monoclinic CaPt$_{2}$Sn$_{2}$ in P2$_{1}$/m was studied in DFT-r2SCAN, where its volume equals 22 Å³ per atom. Within r²SCAN+rVV10, YAuSb in P3m1 is found to have a volume of 24 Å³ per atom. Within DFT-r2SCAN, Sr4RhGa in C2/c is found to have a volume of 35 Å³ per atom. Within r²SCAN+rVV10, C3H8N10O4 in P-1 is found to have a volume of 9 Å³ per atom. In experiments on C3H8N10O4 (P-1), the volume is 9.96 Å³/atom (163 K, diffraction). Within DFT-r2SCAN, tetragonal CrPd$_{14}$Au in P4/mmm is found to have a volume of 15 Å³ per atom. orthorhombic AgZn$_{5}$ in Amm2 was studied in DFT-r2SCAN, where its volume equals 15 Å³ per atom. tetragonal Ba$_{8}$AuAs$_{5}$ in I$\bar{4}$ was studied in r²SCAN+rVV10, where its volume equals 35 Å³ per atom. Within r²SCAN+rVV10, cubic Cs$_{2}$AgYCl$_{6}$ in Fm$\bar{3}$m is found to have a volume of 30 Å³ per atom. orthorhombic Hf$_{3}$Co$_{2}$ in Immm was studied in DFT-r2SCAN, where its volume equals 17 Å³ per atom. Within DFT-r2SCAN, rhombohedral YMgAu$_{4}$Ga$_{2}$ in R$\bar{3}$m is found to have a volume of 19 Å³ per atom. Within DFT-r2SCAN, half-Heusler ErAuSn in F$\bar{4}$3m is found to have a volume of 24 Å³ per atom. Measurements on it find a volume of 24.02 Å³/atom (diffraction). Within r²SCAN+rVV10, triclinic C$_{20}$H$_{44}$N$_{4}$NiO$_{4}$P$_{2}$S$_{4}$ in P$\bar{1}$ is found to have a volume of 10 Å³ per atom.